Compound, Space group, Case, Functional, Remark, Mean electron effective mass [electron masses], lab value
Sc2Ge2Te5, "P-3m1, #164", -, rev-vdW-DF2, -, 0.49, -
CBTSe (BaCu2SnSe4), "Ama2, #40", ε_biax = -3% in the (001) plane, DFT (PBE), -, 0.12, -
In2Ga3AsN4, "P1, #1", uniaxial [001] strain of +1.6%, DFT (PBE), doubtful: the gap is so narrow that the bands may be inverted, 0.03, -
bridgmanite (magnesium metasilicate), "Pnma, #62", uniaxial [100] strain of +0.75%, DFT-LDA, -, 0.44, -
2H-PbI2, P-3m1, -1.2% biaxial strain in the (0001) plane, MS2, -, 0.34, -
PbSeO3, -, sheet, DFT (PBEsol), -, 0.51, -
LaZrNO2, "Pmma, #51", at 10 GPa, r2SCAN meta-GGA, -, 0.53, -
PbZnF4, "Cmc2_1, #36", -, r2SCAN+rVV10, -, 0.84, -
rutile titanium dioxide, -, at 6 GPa, GFN1-xTB (tight binding), -, 1.07, "TiO2 (anatase, I41/amd) at ambient pressure: electron mass 1 m_e (single crystal)"
SnSi5C6, "Cm, #8", ε_biax = -1.2% in the (001) plane, DFT (PBEsol), -, 0.37, -
rock-salt silver chloride, "Fm-3m, #225", "+1% equibiaxial strain in (001), other strain components zero", PBEsol+D3(BJ), -, 0.25, unstrained AgCl (Fm-3m): electron mass 0.302 m_e
MgAg2SiS4, "I-4, #82", -, PBE+D3(BJ), -, 0.23, -
KLaHfTiO6, "Pmm2, #25", "+2.4% equibiaxial strain in (100), other strain components zero", DFT (PBEsol), -, 1.54, -
huanzalaite (magnesium tungstate), -, ε_biax = -1% in the (010) plane, mBJ, -, 2.48, -
Mg2ZrTiO6, "P4/mmm, #123", -, DFT (PBEsol), -, 0.27, -
SnSi4Ge5, "I-4, #82", -, GLLB-SC, doubtful, 0.27, -
Ti2N2O, "Cmc2_1, #36", -, r2SCAN meta-GGA, -, 0.92, -
Ba2ZrTiO6, "Amm2, #38", uniaxial [100] strain of -0.5%, DFT (PBE), -, 0.73, -
Li8HfO6, "R-3, #148", -, DFT (PBE), -, 1.57, -
Hf2SnGeO8, "Cm, #8", -, DFT (PBEsol), -, 0.46, -
dolomite-type CaB2SnO6, -, -, rSCAN, -, 0.68, -
SrPbTi2O6, "Pmm2, #25", ε_biax = -2.25% in the (010) plane, DFT (PBEsol), doubtful, 0.64, -
MgPbZn2Te4, "P-4m2, #115", -, r2SCAN meta-GGA, -, 0.26, -
Ca5ZnO6, "P-6m2, #187", -, r2SCAN+D4, -, 0.49, -